Formula, Space group, Method, Result, observed
SrScAu, "P4/nmm, No. 129", r²SCAN, DOS(EF) 1.14 per eV per atom, -
Bi2Te2S, "P21/m, No. 11", r2SCAN+rVV10, atomic volume 32.4 Å³ per atom, Bi2Te2S (R-3m): volume = 32.48 Å³/atom (diffraction)
CaLa2S4, "I-42d, No. 122", r²SCAN, "bandgap (r2SCAN, SOC not included) 2.54 eV", "CaLa2S4 (Th3P4 type, I-43d): band gap = 2.7 eV (powder)"
C22H12N2, "P21/c, No. 14", r2SCAN+rVV10 shifted to the HSE06 gap, "refractive index n at 25° from [100] (λ = 589 nm) 1.58; refractive index (589 nm, 48° from c) 2.61; RI at 589 nm (along b) 3.02", -
AuTeI, "P21/c, No. 14", r2SCAN+rVV10, "5p-projected electron count per I site in the occupied bands 5.4; iodine 5p band centre (filled states only, valence band top at zero) -1.71 eV", -
Zn7Mo6O24, P-1, r2SCAN+U, elastic stiffness constant C24 5.8 GPa; elastic stiffness constant C25 -1.3 GPa; elastic stiffness constant C26 4.1 GPa; elastic stiffness constant C34 8.9 GPa; elastic stiffness constant C35 -3.7 GPa; elastic stiffness constant C36 9.4 GPa, -
CaMg8Ga4, "I4/mmm, No. 139", r²SCAN, average net Bader charge per Ca atom 1.30 e; average net Bader charge per Ga atom -2.49 e, -
ZnBr2·2H2O, "Immm, No. 71", r2SCAN+rVV10, hull distance 1 meV/atom; energy of cohesion 3.24 eV per atom; crystal density 3.20 g/cm3, -
C9H9NO5S, P-1, r2SCAN+rVV10, average net Bader charge per C atom 0.17 e; average net Bader charge per H atom 0.28 e; average net Bader charge per O atom -1.33 e; average net Bader charge per N atom -1.37 e; average net Bader charge per S atom 3.95 e, -
BaMg4In2, "R-3m, No. 166", r²SCAN, 5p-projected electron count per Ba site in the occupied bands 6.0; normalized first moment of the occupied Ba 5p projected density of states about EF -13.92 eV; 5s-projected electron count per In site in the occupied bands 1.6; normalized first moment of the occupied In 5s projected density of states about EF -5.47 eV; 5p-projected electron count per In site in the occupied bands 3.7; normalized first moment of the occupied In 5p projected density of states about EF -1.70 eV, -
Li2Pd(OH)6·2H2O, "P21/c, No. 14", HSE06, calculated min. direct gap 4.20 eV; bandgap calculated with spin–orbit coupling (SOC) 4.11 eV, -
Ti2Pd9Au, "P4/mmm, No. 123", r²SCAN, bandgap calculated with spin–orbit coupling (SOC) 0.00 eV, -
KAmO4, C2/c, HSE06, calculated bandgap 1.43 eV, -
K3Bi5Cu2S10, "Pnnm, No. 58", r2SCAN+rVV10, "3p-projected electron count per K site in the occupied bands 6.0; potassium 3p band centre (filled states only, valence band top at zero) -13.82 eV; 6s-projected electron count per Bi site in the occupied bands 2.0; bismuth 6s band centre (filled states only, valence band top at zero) -10.56 eV; 6p-projected electron count per Bi site in the occupied bands 2.2; 3d-projected electron count per Cu site in the occupied bands 9.8", -
La6YS8, "Fm-3m, No. 225", r2SCAN+rVV10, La 5d projected DOS at the Fermi level (states/eV per La atom) 0.63; La 4f projected DOS at the Fermi level (states/eV per La atom) 0.15; Y 4d projected DOS at the Fermi level (states/eV per Y atom) 0.63; S 3p projected DOS at the Fermi level (states/eV per S atom) 0.050, -
Rb2MnU3O12, R-3m, r2SCAN+U, Mn quadrupolar coupling magnitude 3.53 MHz; highest zero-field quadrupole resonance frequency of the Mn nuclei 1.06 MHz, -